Simulation summary

According to r²SCAN, a two-dimensional structure of tungsten(IV) selenide (WSe2) (remark: without LO-TO splitting) has a highest Γ-point phonon frequency of 307 1/cm.

According to PBEsol, Ga3AlN4 [Pm] (-0.75% biaxial strain in the (001) plane) has a distance from Ga to its farthest first-shell neighbor of 1.955 angstrom and a strain component in the direction normal to (001) of 0.490 %.

According to r²SCAN, yttrium orthoniobate (YNbO4) [P2/c, No. 13] (ε_biax = +2% in the (010) plane) has a calculated bandgap of 3.83 eV. Measurements on YNbO4 (C2/c) find an optical gap of 4.4 eV (at an unstated temperature, from Tauc plots of transmittance, on a single crystal).

At the r²SCAN level, Ba2CuTeSe6 [I4/m] (at 0.5 GPa) shows a volume of 28.4 Å³ per atom.

According to HSE06@PBE, ordered Ga1.5Al0.5O3 [Cm, No. 8] (+2% uniaxial strain parallel to [001]) has a calculated E_g^dir of 4.497 eV. Experiment gives Ga1.5Al0.5O3 (alloy, monoclinic beta, C2/m) a band gap of 5.15 eV (film, XPS energy loss onset).

At the r2SCAN0 level, Na2ZnGeO4 [Pmm2, No. 25] shows a calculated bandgap of 2.42 eV.

According to r²SCAN, AcCl3 [P63/m] has a volume of 29.4 Å³ per atom. In the lab, it shows a volume of 28.74 Å³/atom (diffraction).

According to MACE-MPA-0 (machine-learned potential), molybdenum titanium nitride (Mo2Ti3N5) [I4/mmm, No. 139] has a volume of 9.8 Å³ per atom.